Q: What does PET-OMat-S (machine-learned potential) give for ordered CdS0.5Te0.5 [P3m1]?
A: The min. optical phonon freq. at Γ (imag. as negative) is 33.63 cm^-1.

Task: estimate the PBEsol result for w-AlN (uniaxial [11-20] strain of +2.4%).
Answer: atomic volume 10.6 A^3/atom
Measurements on unstrained AlN (P63mc) find a volume of 10.43 Å³/atom (diffraction).

Task: estimate the PBE result for rutile TiO2 [P42/mnm].
Answer: calculated band gap 1.82 eV
In experiments on it, the band gap is 3.0 eV (rutile, bulk).

Task: estimate the HSE06@PBE result for GeBiSb3Se7 [P3m1] (remark: doubtful: the step to a band edge, which was taken from another method's bands, may not hold here).
Answer: calculated band gap 0.22 eV

Task: estimate the LDA result for NiZnTe2 [R3m].
Answer: mean density of states in a window of roughly ±0.2 eV centred on EF 0.745 states/eV per atom and avg. Fermi velocity vF 4.655 10⁵ m/s

Task: estimate the LDA result for IrPt2NiSi2 [R-3m] (at 4 GPa).
Answer: dilatation ΔV/V -2.025 %

Task: estimate the EAM (force field) result for Ti6Co3Al7 [Pmm2].
Answer: atomic volume 16.0 A^3/atom

Task: estimate the PET-OMat-S (machine-learned potential) result for CdGa2S4 [Cccm].
Answer: ΔHf -0.53 eV/atom